We ran PET-OMat-S+D3(BJ) (machine-learned potential) on Bi<sub>3</sub>SbSeTe<sub>5</sub> (space group #8) ((100) plane strained biaxially by +1%) and found that its energy relative to the unstrained cell is 0.975 meV/atom and its mean in-plane stress, positive in tension is 0.496 GPa. When CoZn<sub>5</sub>O<sub>6</sub> (space group #8) is calculated with hybrid DFT (HSE06) (remark: not the ground state), the net magnetic moment is 0.25 μB/atom. We ran DFT (r2SCAN) on GaSbPAs (space group R3m) and found that its formation energy is -0.05 eV/atom. We ran HSEsol on ordered SbTe<sub>0.5</sub>Se<sub>0.5</sub> (space group #156) ((0001) plane strained biaxially by +1%) (remark: doubtful: the step to a band edge, which was taken from another method's bands, may not hold here) and found that its theoretical smallest direct gap is 0.255 eV. We ran PET-MAD-S 1.6 (machine-learned potential) on AgAlS<sub>2</sub> (space group #156) ([1-100] axis strained uniaxially by +2%) and found that its energy relative to the unstrained cell is 2.018 meV/atom and its uniaxial stress, positive in tension is 1.639 GPa. When ordered LiCl<sub>0.75</sub>Br<sub>0.25</sub> (space group #166) (at a pressure of 4 GPa) is calculated with DFT (PBE), the lattice constant a is 3.586 Å, the lattice constant c is 35.06 Å, the density is 2.731 g/cm³, the mean distance to the nearest neighbour is 2.522 Å, the shortest distance from Li to its first shell of neighbours is 2.508 Å and the longest distance from Li to its first shell of neighbours is 2.610 Å. When a free-standing 2D crystal of CdS is calculated with DFT (PBEsol), the mean distance to the nearest neighbour is 2.654 Å, the height between the outermost atoms is 3.006 Å, the lattice constant a is 3.726 Å and the mean distance from the Cd site to its 3 nearest neighbours is 2.656 Å. We ran DFT (LDA) on cubic perovskite BaTiO<sub>3</sub> ((001) plane strained biaxially by -1%) and found that its theoretical smallest direct gap is 1.854 eV. Measurements on unstrained BaTiO3 (Pm-3m) find a band gap of 3.41 eV (thermal gap from high-temperature equilibrium conductivity (above 600 C), conductivity minimum vs PO2). When W2Mo2S3Se5 (space group P3m1) (-0.75% biaxial strain in the (0001) plane) is calculated with PBE+D3(BJ), the lattice constant a is 3.204 Å, the lattice constant c is 25.04 Å, the density is 7.836 g/cm³, the mean distance to the nearest neighbour is 2.464 Å, the shortest distance from Mo to its first shell of neighbours is 2.403 Å and the longest distance from Mo to its first shell of neighbours is 2.521 Å. When GeC<sub>3</sub> (space group #25) (at the lattice parameters of SiC<sub>3</sub>) is calculated with DFT (LDA), the theoretical band gap is 0.54 eV. When In<sub>5</sub>AlP<sub>6</sub> (space group #8) is calculated with r2SCAN+D3(BJ), the mean electron effective mass is 0.10 m_e. When Nb<sub>3</sub>Ru<sub>2</sub>Al<sub>7</sub> (space group #69) is calculated with r2SCAN+rVV10, the density of states within about 0.4 eV of the Fermi level is 0.643 states/eV per atom. We ran PBE+U on CrMn<sub>2</sub>AsO<sub>7</sub> (space group #8) and found that its net magnetic moment is 1.00 μB/atom. When Ga<sub>3</sub>Al<sub>3</sub>As<sub>5</sub>Sb (space group #156) ((10-10) plane strained biaxially by +3%) is calculated with DFT (PBE), the volume is 25.8 Å³/atom. When ordered Hf<sub>0.2</sub>Zr<sub>0.8</sub>S<sub>2</sub> (space group #166) is calculated with DFT (PBEsol) (remark: doubtful: it relaxed to a cell whose proportions differ from the given one's by over 8%), the volume is 19.5 Å³/atom. When MoRu2Al (space group Fm-3m) (at 6 GPa) is calculated with revPBE, the volume is 14.1 Å³/atom. We ran PBE+D3(BJ) on ReWS<sub>4</sub> (space group #6) ([100] axis strained uniaxially by -1.5%) and found that its longest distance from Re to its first shell of neighbours is 2.407 Å and its mean transverse strain is 0.353 %. When beta-Lu<sub>2</sub>Si<sub>2</sub>O<sub>7</sub> ([100] axis strained uniaxially by -1.2%) is calculated with DFT (PBEsol), the lattice constant a is 6.664 Å, the lattice constant b is 8.871 Å, the lattice constant c is 4.765 Å, the density is 6.248 g/cm³, the mean distance to the nearest neighbour is 1.737 Å and the shortest distance from O to its first shell of neighbours is 1.629 Å. Experimentally, Lu2Si2O7 (C2/m) has a = 6.762, b = 8.835, c = 4.711 Å (293 K, X-ray diffraction, on the paper's own axes). Experimentally, unstrained Lu2Si2O7 (thortveitite type, monoclinic, C2/m) has a density of 6.23 g/cm³. We ran DFT (LDA) on MoWO<sub>5</sub> (space group #38) and found that its volume is 12.9 Å³/atom. When ZrC (space group R3m) is calculated with DFT (PBEsol), the density is 5.369 g/cm³, the mean distance to the nearest neighbour is 2.174 Å, the lattice constant a is 3.619 Å, the lattice constant c is 59.12 Å and the shortest distance from Zr to another atom is 2.144 Å. Experiment gives ZrC (cubic, Fm-3m) a density of 6.6 g/cm³ (293 K). We ran MACE-MPA-0 (machine-learned potential) on ordered Sn<sub>1.5</sub>Ge<sub>0.5</sub>C (space group #44) and found that its lowest optical phonon at the zone centre (negative if imaginary) is 79.54 cm⁻¹. We ran SCAN on InBN2 (space group P3m1) and found that its mean electron effective mass is 0.20 m_e. When In<sub>2</sub>GaP<sub>3</sub> (space group #44) (under +1.12% shear between [010] and [100]) is calculated with DFT (PBEsol), the mean distance to the nearest neighbour is 2.419 Å, the shortest distance from In to its first shell of neighbours is 2.526 Å and the longest distance from In to its first shell of neighbours is 2.542 Å. When IrCu (space group P-1) is calculated with revTPSS, the theoretical band gap is 0.00 eV. We ran DFT (PBEsol) on alpha-VSO<sub>5</sub> (space group #85) (treated as non-magnetic) and found that its energy relative to the ferromagnetic start is 353.1 meV per V atom. When Mn3ZnTe4 (space group P-43m) is calculated with PET-OMat-S (machine-learned potential), the formation energy is -0.19 eV/atom. When n = 2 Ruddlesden–Popper Sr<sub>3</sub>Ti<sub>2</sub>O<sub>7</sub> is calculated with DFT (PBE), the volume is 13.2 Å³/atom. Experiment gives Sr3Ti2O7 (I4/mmm) a volume of 12.92 Å³/atom (diffraction). When ordered Mg<sub>0.8</sub>Zn<sub>0.2</sub>O (space group #139) is calculated with MACE-MPA-0 (machine-learned potential), the elastic constant C44 is 120.8 GPa, the Poisson's ratio (Hill average) is 0.231, the longitudinal speed of sound in a polycrystal is 8.345 km/s, the transverse speed of sound in a polycrystal is 4.939 km/s and the elastic Debye temperature is 762.0 K. We ran DFT (PBEsol) on a free-standing 2D crystal of GaSe and found that its hole mass (harmonic mean over directions) is 3.054 m_e. When InGaAsSb (space group #25) ((100) plane strained biaxially by -1.2%) is calculated with PBE+D3, the volume is 28.6 Å³/atom. We ran r2SCAN+D3(BJ)-ATM on cinnabar-type HgO (+1.5% axial strain along [1-100] at fixed cross-section) and found that its static dielectric constant is 9.9. In the lab, unstrained HgO (red, Pnma) shows a static permittivity of 12.6 (298 K, at 100 kHz). When ordered Sn<sub>0.5</sub>Si<sub>0.5</sub>O<sub>2</sub> (space group #9) ([010] axis strained uniaxially by +1.2%) is calculated with DFT (PBEsol), the volume is 16.8 Å³/atom.